First-principles data

Crystal  Space group  Case  Theory  Volume [Å³ per atom]  measured
La2Co2SiGeP2  P21/m  spins ferromagnetic  PBEsol  18.6  -
NiPtO4  P-3m1, #164  uniaxial strain ∥ [0001]: -2%  r2SCAN+rVV10  10.4  -
VCo5Ga6  Immm  +3% biaxial strain in the (010) plane  PBEsol  12.2  -
LaNi2S4  I41/a, #88  magnetic moments reversed on every other (110) plane  PBEsol  17.9  -
ordered Sc0.5Al0.5N  C2/m, #12  -  PET-MAD-S 1.6 (machine-learned potential)  9.8  -
Pb2SnZnTe4  P4/mmm, #123  at 2 GPa  PBEsol  29.1  -
TiMnCo6  P4/mmm  +0.5% biaxial strain in the (001) plane  PET-OMat-S (machine-learned potential)  10.8  -
omega-Ti  -  uniaxial strain ∥ [0001]: +1%  GFN1-xTB (tight binding)  18.3  unstrained Ti (P63/mmc): volume = 17.66 Å³/atom (diffraction)